GaInPSb (P3m1, trigonal) was studied in HSE06, where its calculated band-gap energy equals 0.56 eV.
Within HISS, MoNbN (Pmn2₁, orthorhombic) is found to have a calculated band-gap energy of 0.00 eV.
AlScN₂ (P3m1, trigonal) was studied in HSE06, where its calculated band-gap energy equals 4.44 eV.
Within LDA, TiAl3-type InPd₃ (-1% biaxial strain in the (110) plane) is found to have a calculated band-gap energy of 0.00 eV.
Ni₂SrAs₂ (I4/mmm, tetragonal) (+3% biaxial strain in the (100) plane) was studied in HSE06, where its calculated band-gap energy equals 0.00 eV. In the lab, unstrained Ni2SrAs2 (I4/mmm) shows a band gap of 0 eV (a metal, no gap).
Within HSE06, HfZrO4 (P2/c) is found to have a calculated band-gap energy of 5.79 eV.
Within HSE06, In₂Al₂PAsSb₂ (Fmm2, orthorhombic) (-1% uniaxial strain along [100]) is found to have a calculated band-gap energy of 0.81 eV.
Within HSE06, AgAlSiS4 (I-4) (+1% biaxial strain in the (001) plane) is found to have a calculated band-gap energy of 3.99 eV.
Within HISS, Pd (Fm3̄m, cubic) (+1.5% biaxial strain in the (111) plane) is found to have a calculated band-gap energy of 0.00 eV. As measured, unstrained Pd (Fm-3m) has a band gap of 0 eV (a metal, no gap).
Cd2Mg2S3Se (Pmm2) was studied in DD-PBE0, where its calculated band-gap energy equals 3.17 eV.
Al₂Hg₂MgBa (P3̄m1, trigonal) (on the lattice of BaMgAu2Al2) was studied in HSE06, where its calculated band-gap energy equals 0.00 eV.
HfZn₂O₄ (Imma, orthorhombic) was studied in HSE12s+SOC, where its calculated band-gap energy equals 4.33 eV.
Within HISS+SOC, K₂GeCl₆ (I4/m, tetragonal) (+4.5% shear strain between [100] and [001]) is found to have a calculated band-gap energy of 3.96 eV.
Within r²SCAN, K₂CsF₃ (P3̄m1, trigonal) is found to have a calculated band-gap energy of 6.64 eV.
Within HSE06, YLaKRbO₄ (P2/m, monoclinic) is found to have a calculated band-gap energy of 4.78 eV.
Within mBJ, PoO₂ (Fm3̄m, cubic) (+1% biaxial strain in the (001) plane) is found to have a calculated band-gap energy of 2.53 eV.
Zr3Au (P4/mmm) was studied in optB88-vdW, where its calculated band-gap energy equals 0.00 eV. Experimentally, Zr3Au (Pm-3n) has a band gap of 0 eV (a metal, no gap).
GaBr₂I (C2/m, monoclinic) (at 1 GPa) was studied in B3LYP, where its calculated band-gap energy equals 4.02 eV.
Ti₄C₂SbTe (P6̄m2, hexagonal) was studied in HSE06, where its calculated band-gap energy equals 0.00 eV.
Ga7Sb5As2 (R3m) (at 1 GPa) was studied in r²SCAN, where its calculated band-gap energy equals 0.00 eV.
Within AM05, W₂HfC₃ (P3̄m1, trigonal) is found to have a calculated band-gap energy of 0.00 eV.
Within BLYP, Co2NbSi2 (I4/mmm) is found to have a calculated band-gap energy of 0.00 eV.
Within HSE06, Hg₃K₃Rb₃Te₂Se (Imm2, orthorhombic) (at 3 GPa) is found to have a calculated band-gap energy of 2.58 eV.
Sc2SbAsO6 (R3m) was studied in DSH, where its calculated band-gap energy equals 6.17 eV.